Simulation summary

When half-Heusler HfNiSi (uniaxial strain ∥ [001]: +2.25%) is calculated with optB86b-vdW, the lowest ω$_{opt}$(Γ) (< 0 if imaginary) is 232.2 cm⁻¹. We ran r2SCAN+D3(BJ) on 1T-TiTe$_2$ (P$\bar{3}$m1) and found that its lowest ω$_{opt}$(Γ) (< 0 if imaginary) is 103.5 cm⁻¹. When Fe$_2$Pt$_3$Ni$_3$ (Pmm2) is calculated with PET-OMat-S (machine-learned potential), the lowest ω$_{opt}$(Γ) (< 0 if imaginary) is 81.23 cm⁻¹. When L10 PtZn is calculated with PBE, the lowest ω$_{opt}$(Γ) (< 0 if imaginary) is 147.4 cm⁻¹. In the lab, unstrained TiO2 (P42/mnm) shows an electronic permittivity of 6.34 (average over crystal directions). In the lab, unstrained TiO2 (rutile, P42/mnm) shows a refractive index of 2.7 (pigment). We ran PBEsol on rutile (TiO$_2$) (+3% strain along the [001] axis, no transverse cell relaxation) and found that its lowest ω$_{opt}$(Γ) (< 0 if imaginary) is -147.0 cm⁻¹, its mean electronic dielectric constant ε$_∞$ is 8.184 and its direction-averaged n(0) is 2.861. When a freestanding sheet of WSeTe (both in-plane lattice constants changed by +0.5%) is calculated with PBEsol, the lowest ω$_{opt}$(Γ) (< 0 if imaginary) is 140.0 cm⁻¹. We ran MACE-MPA-0+D3(BJ) (machine-learned potential) on Y$_4$As$_2$Te$_3$ (P$\bar{6}$m2) and found that its lowest ω$_{opt}$(Γ) (< 0 if imaginary) is -38.43 cm⁻¹. When Cs$_3$Sb (Fm$\bar{3}$m) (external pressure of 2 GPa) is calculated with LDA, the lowest ω$_{opt}$(Γ) (< 0 if imaginary) is 61.38 cm⁻¹ and the birefringence Δn (n$_e$ − n$_o$) is 0.000. We ran SevenNet-0 (machine-learned potential) on YbPbTe$_2$ (R$\bar{3}$m) and found that its lowest ω$_{opt}$(Γ) (< 0 if imaginary) is 41.72 cm⁻¹. When NaBi$_2$NbO$_6$ (P4mm) is calculated with SevenNet-l3i5 (machine-learned potential), the lowest ω$_{opt}$(Γ) (< 0 if imaginary) is -145.0 cm⁻¹. We ran PBEsol on Li$_3$In (Fm$\bar{3}$m) and found that its lowest ω$_{opt}$(Γ) (< 0 if imaginary) is 202.7 cm⁻¹. We ran PBE on Ga$_2$AlAs$_3$ (Imm2) (uniaxial strain ∥ [010]: +1.6%) and found that its lowest ω$_{opt}$(Γ) (< 0 if imaginary) is 75.74 cm⁻¹. We ran PET-OMat-S (machine-learned potential) on ScIn$_2$Al$_2$N$_5$ (C2/m) and found that its lowest ω$_{opt}$(Γ) (< 0 if imaginary) is -213.1 cm⁻¹. We ran PBE on CdHgZnS$_3$ (P3m1) and found that its lowest ω$_{opt}$(Γ) (< 0 if imaginary) is 29.86 cm⁻¹. When LiSrGaP2 (I-4m2) is calculated with PBEsol, the lowest ω$_{opt}$(Γ) (< 0 if imaginary) is 83.00 cm⁻¹. When LiAuTe (P6$_3$/mmc) is calculated with PBE+D3(BJ) (remark: doubtful: it relaxed to a cell whose proportions differ from the given one's by over 8%), the lowest ω$_{opt}$(Γ) (< 0 if imaginary) is -82.37 cm⁻¹. We ran PBE on BeS (P6$_3$/mmc) and found that its lowest ω$_{opt}$(Γ) (< 0 if imaginary) is -217.5 cm⁻¹, its mean electronic dielectric constant ε$_∞$ is 9.081, its direction-averaged n(0) is 3.014 and its birefringence Δn (n$_e$ − n$_o$) is 0.134. When BiSbS3 (R3m) is calculated with rev-vdW-DF2, the lowest ω$_{opt}$(Γ) (< 0 if imaginary) is 47.49 cm⁻¹. We ran LDA on hcp Cu (under biaxial strain of +2% in the (11$\bar{2}$0) plane) and found that its lowest ω$_{opt}$(Γ) (< 0 if imaginary) is 92.41 cm⁻¹. When MoSeTe (P63mc) (-1.6% biaxial strain in the (0001) plane) is calculated with PBE+D3(BJ), the lowest ω$_{opt}$(Γ) (< 0 if imaginary) is 32.32 cm⁻¹. When wurtzite CdSe is calculated with r2SCAN, the lowest ω$_{opt}$(Γ) (< 0 if imaginary) is 31.87 cm⁻¹. We ran PBEsol on Mg$_3$BiPAs$_2$ (P$\bar{6}$m2) (external pressure of 2 GPa) and found that its lowest ω$_{opt}$(Γ) (< 0 if imaginary) is -43.61 cm⁻¹. We ran EAM (force field) on Al$_2$Cu (P$\bar{3}$m1) (under biaxial strain of +4.5% in the (11$\bar{2}$0) plane) (remark: doubtful: it relaxed to a cell whose proportions differ from the given one's by over 8%) and found that its lowest ω$_{opt}$(Γ) (< 0 if imaginary) is 73.81 cm⁻¹. We ran PBE on Al$_3$PAsSb (P3m1) and found that its lowest ω$_{opt}$(Γ) (< 0 if imaginary) is 55.56 cm⁻¹.